crystal	symmetry	system	theory	remark	result	expt.
MnReAl	I4mm	-	PBEsol	doubtful: it relaxed to a cell whose proportions differ from the given one's by over 8%	volume per atom 12.7 Å³/atom	-
USb	#225	-	LDA	-	formation enthalpy 0.11 eV per atom	formation enthalpy -138.1 kJ/mol (298.15 K, National Bureau of Standards selected thermochemical value)
cubic CaF$_2$	-	bismuth on the calcium site (BiCa), 1/8 substitution	r2SCAN	-	unit cell dimension a 5.515 angstrom; average nearest-neighbor distance at the 8-coordinate dopant site 2.505 angstrom; change in average atomic volume 4.263 %	-
HfNb$_7$Al$_2$C$_6$	#156	boron on the carbon site (BC) (site 6 of 6), doped with 16.7% boron	PBEsol	-	near-Fermi-level density of states (DOS, window half-width ≈ 0.4 eV) 0.253 states/eV per atom	-